First-principles data

Calculations on PbMgSe2 in R-3m (at 1 GPa) with HSE06 yield a calculated band-gap energy of 1.17 eV.
With HSE06@PBE, we obtain for KZn2BO3Cl2 in R32 a calculated band-gap energy of 5.72 eV. As measured, it has an optical gap of 6.39 eV (UV absorption).
Calculations on HfTi3N4 in C2/m (+1.5% biaxial strain in the (001) plane) with PBE yield a calculated band-gap energy of 0.00 eV.
Calculations on EuZn2Ge2 in P4/nmm with PBEsol yield a calculated band-gap energy of 0.00 eV.